Q: What does DFT-PBE give for AlInBN3 in P3m1?
A: The mean atomic volume is 10.8 Å³/atom.

Q: What does DFT-PBE give for rutile SnO2 in P4_2/mnm (+1% (001) biaxial strain)?
A: The mean atomic volume is 12.8 Å³/atom.
When unstrained SnO2 (P42/mnm) is measured, the volume is 11.92 Å³/atom (diffraction).

Task: estimate the DFT (r2SCAN) result for NbTa5C3 in Cm.
Answer: unit-cell parameter a 16.18 angstrom, cell length b 3.115 angstrom, lattice parameter c 4.947 angstrom, density 13.77 g/cm^3, average nearest-neighbor distance 2.188 angstrom and angle between the a and c axes of the conventional cell 90.01 deg

Q: What does BLYP give for CsCl-type AlRu ([110] axis strained uniaxially by +2.4%)?
A: The lowest optical phonon frequency at Γ (imaginary shown as negative) is 246.6 cm^-1.

Task: estimate the HSE06@PBE result for WGa3In3O12 in R3 (+1% (0001) biaxial strain).
Answer: calculated Eg 3.35 eV

Task: estimate the DFT-PBE result for Zn2CdS2Se in P3m1.
Answer: harmonic mean of the directional hole effective masses 0.344 m0

Q: What does DFT (LDA) give for a sheet of GaSe?
A: The CBM depth below vacuum is 3.89 eV.

Q: What does DFT (LDA) give for Ba3SSe2 in P-6m2 (remark: doubtful: it includes the strain energy of another functional's geometry)?
A: The ΔHf is -2.04 eV/atom.

Task: estimate the DFT (r2SCAN) result for cubic perovskite CaSnO3 in Pm-3m.
Answer: mean atomic volume 13.0 Å³/atom
Experiment gives it a volume of 12.28 Å³/atom (diffraction).

Task: estimate the DFT (LDA) result for VBiS4 in P-6m2 ([1-100] axis strained uniaxially by -1.2%).
Answer: magnetization M 0.10 μ_B/atom

Q: What does PBE+D3(BJ) give for Sn2Re2S7Se in Pm?
A: The average distance from the Re site to its 6 nearest neighbors is 2.408 angstrom.

Task: estimate the rev-vdW-DF2 result for Nb4TaTiN6 in P3m1.
Answer: mean density of states in a window of roughly ±0.4 eV centred on EF 0.285 states/eV per atom

Q: What does DFT-PBE give for TaSiC2 in P6_3mc?
A: The bulk modulus B0 is 199 GPa.

Q: What does DFT-PBE give for PdCo2Ni in Pmm2?
A: The ΔHf is 0.06 eV/atom.

Task: estimate the DFT (r2SCAN) result for MgCd3Se4 in R-3m.
Answer: mean atomic volume 22.4 Å³/atom

Task: estimate the hybrid DFT (HSE06) result for GaSb-I.
Answer: calculated minimum direct energy gap 0.273 eV
Measurements on GaSb (F-43m) find a band gap of 0.67 eV (298 K).

Task: estimate the DFT (LDA) result for Co4V3TiSi4 in Pm ([100] axis strained uniaxially by +1.6%).
Answer: mean density of states in a window of roughly ±0.4 eV centred on EF 0.756 states/eV per atom

Q: What does PW91 give for RbSnBr3 in Pm-3m (at 2 GPa)?
A: The mean atomic volume is 36.8 Å³/atom.

Q: What does DFT-PBE give for Al4AsPSb2 in Pm (at 1.5 GPa) (remark: doubtful)?
A: The mean electronic dielectric constant ε∞ is 10.63 and the long-wavelength refractive index n∞ averaged over polarisation directions is 3.261.

Q: What does DFT-PBE give for α-PbF2 in Pnma?
A: The lowest optical phonon frequency at Γ (imaginary shown as negative) is 24.48 cm^-1, the mean electronic dielectric constant ε∞ is 3.486 and the long-wavelength refractive index n∞ averaged over polarisation directions is 1.867.
Measurements on it find a refractive index of 1.847 (9-coordinated Pb, at 589 nm, mean over crystal directions if anisotropic). Measurements on PbF2 (phase not stated) find an electronic permittivity of 3.08.

Q: What does PBEsol+D3(BJ) give for Zn4TeSe3 in P-43m?
A: The ΔHf is -0.52 eV/atom.

Task: estimate the DFT-PBE result for defect chalcopyrite Ga2HgSe4 in I-4 (remark: without LO-TO splitting).
Answer: maximum zone-center phonon frequency (no LO-TO splitting) 239 cm^-1

Q: What does DFT (r2SCAN) give for Tl3AsSe3 in R3m?
A: The conduction-band effective mass is 0.35 m0.

Task: estimate the DFT (r2SCAN) result for Ba2ZrPbO6 in Fm-3m.
Answer: mean atomic volume 15.3 Å³/atom

Task: estimate the MACE-MPA-0 (machine-learned potential) result for HfN in P6_3/mmc (remark: without LO-TO splitting).
Answer: maximum zone-center phonon frequency (no LO-TO splitting) 334 cm^-1

Q: What does DFT-PBE give for NiTiHf2Si8 in Pm (+3% (001) biaxial strain)?
A: The mean density of states in a window of roughly ±0.4 eV centred on EF is 0.307 states/eV per atom.

Q: What does DFT-PBE give for AlIn3Sc2N6 in Cm (-2.4% (001) biaxial strain)?
A: The mean atomic volume is 11.5 Å³/atom.

Task: estimate the GFN1-xTB (tight binding) result for AlGa4InN6 in P3m1 ([0001] axis strained uniaxially by -1%).
Answer: mean atomic volume 13.4 Å³/atom

Task: estimate the revPBE result for rock-salt SnTe in Fm-3m (-2% biaxial strain in the (110) plane) (remark: without LO-TO splitting).
Answer: maximum zone-center phonon frequency (no LO-TO splitting) 31 cm^-1
In the lab, unstrained SnTe (rock salt, Fm-3m) shows a zone-centre TO phonon of 3.2 meV (4 K).

Q: What does DFT (r2SCAN) give for Gd2AgGe2 in P4/mbm?
A: The mean density of states in a window of roughly ±0.2 eV centred on EF is 0.375 states/eV per atom, the spin polarization around the Fermi energy is -18.51 % and the highest spin magnetic moment among all atomic sites is 6.858 μB.

Q: What does rev-vdW-DF2 give for BiAlO3 in P4mm (at 2 GPa)?
A: The unit-cell parameter a is 3.648 angstrom, the lattice parameter c is 4.353 angstrom, the density is 8.137 g/cm^3, the average nearest-neighbor distance is 1.938 angstrom and the average distance from the Al site to its 5 nearest neighbors is 1.861 angstrom.
Experiment gives BiAlO3 (perovskite, R3c) at ambient pressure a density of 8.201 g/cm³ (from unit-cell volume).

Task: estimate the DFT-PBE result for TiPbSc2O6 in Pmn2_1.
Answer: density 5.939 g/cm^3, average nearest-neighbor distance 2.050 angstrom, unit-cell parameter a 7.901 angstrom, cell length b 5.760 angstrom, lattice parameter c 5.418 angstrom and average distance from the Ti site to its 6 nearest neighbors 2.041 angstrom